CuNi4AlSe8 [F-43m] | PET-OMat-S (machine-learned potential) | volume 19 Å³/atom
BSb [P4/nmm] | LDA | volume 17 Å³/atom
Pt5Mn2ScB2 [P4/mbm] | PBE | volume 14 Å³/atom
SnCe2S5 [Pbam], -0.5% biaxial strain in the (100) plane | CHGNet 0.3.0 (machine-learned potential) (remark: doubtful: it relaxed to a cell whose proportions differ from the given one's by over 8%) | volume 22 Å³/atom
BN [P-6m2], -1.5% biaxial strain in the (0001) plane | rev-vdW-DF2 | volume 9 Å³/atom [lab value: unstrained BN (F-43m): volume 5.91 Å³/atom (diffraction)]
Al6Ti2Nb [C222] | r2SCAN | volume 17 Å³/atom
MnSrSbF [P4/nmm], +1.5% biaxial strain in the (001) plane | r2SCAN | volume 22 Å³/atom
PbHfSr2O6 [Fm-3m] | r2SCAN | volume 15 Å³/atom
Sc2YLaO6 [P-3m1], -1.5% biaxial strain in the (0001) plane | MACE-MPA-0 (machine-learned potential) | volume 14 Å³/atom
Cr2WNbN2 [P4/nmm] | PBEsol | volume 11 Å³/atom
zinc blende CdSe, +3% uniaxial strain along [001] | vdW-DF-C09 | volume 29 Å³/atom [lab value: unstrained CdSe (P63mc): volume 28.05 Å³/atom (diffraction)]
EuSr2I6 [C2/c] | PBE+U | volume 46 Å³/atom
NiSi [F-43m] | PBEsol | volume 16 Å³/atom [lab value: NiSi (Pnma): volume 12.15 Å³/atom (diffraction)]
Ba2TiSnO6 [P4/mmm], +2% uniaxial strain along [001] | rigid-ion Morse (force field) | volume 14 Å³/atom
4H-SiC, +0.8% uniaxial strain along [1-100] | PBEsol | volume 10 Å³/atom [lab value: unstrained SiC (R3m): volume 10.33 Å³/atom (diffraction)]
SnGeSi12 [R3m] | PET-OMat-S (machine-learned potential) | volume 22 Å³/atom